We ran CHGNet 0.3.0 (machine-learned potential) on ScGaO3 (space group R3c) (pressurized to 10 GPa) and found that its volume is 10.4 Å³/atom.

In the lab, CaF2 (Fm-3m) shows a volume of 13.58 Å³/atom (diffraction). When CaF2 (space group Fm-3m) is calculated with revTPSS, the volume is 13.7 Å³/atom.

When RbNaH2O2 (space group Pm) (+1% isotropic strain within the (001) plane) is calculated with r²SCAN, the volume is 16.4 Å³/atom.

We ran SevenNet-l3i5 (machine-learned potential) on KLaZr2O6 (space group Amm2) and found that its volume is 14.8 Å³/atom.

When Ni2CuAl (space group P3m1) is calculated with r²SCAN, the volume is 11.3 Å³/atom.

In experiments on FePt3 (Pm-3m), the volume is 14.42 Å³/atom (diffraction). When L12 FePt3 (space group Pm-3m) is calculated with SevenNet-0 (machine-learned potential) (remark: not the ground state), the volume is 14.6 Å³/atom.

We ran PBE+U on Rb3Fe2F7 (space group I4/mmm) and found that its volume is 17.0 Å³/atom.

When MoSi2 (I4/mmm) is measured, the volume is 13.42 Å³/atom (diffraction). We ran PET-MAD-S 1.6 (machine-learned potential) on beta-molybdenum disilicide and found that its volume is 13.2 Å³/atom.